Simulation summary

When Na5Co2Al3O10 [C2/m] is calculated with HSE06, the calculated minimum direct band gap is 4.67 eV. When LaScO3 [R3c] is calculated with HSE06, the calculated minimum direct band gap is 5.87 eV. When LaScO3 (Pnma) is measured, the band gap is 6.0 eV (onset of optical conductivity). We ran HSE06 on fluorite-type barium difluoride and found that its calculated minimum direct band gap is 8.95 eV. Measurements on BaF2 (Fm-3m) find a smallest direct gap of 11.0 eV (fluorite, single crystal, Γ15-Γ1 interband transition, above exciton peak, reflection spectra). We ran r2SCAN+rVV10 on NaPdPCl6 [P-1] and found that its calculated minimum direct band gap is 1.86 eV. When BaNiS2 [Cmcm] is calculated with HSE06, the calculated minimum direct band gap is 1.61 eV. We ran HSE06 on Hg2P2Se6 [C2/m] and found that its calculated minimum direct band gap is 1.32 eV. We ran r²SCAN on BiHgSn2F4 [P-1] and found that its calculated minimum direct band gap is 1.02 eV. When KGeCl3 [R3c] is calculated with r²SCAN, the calculated minimum direct band gap is 3.11 eV.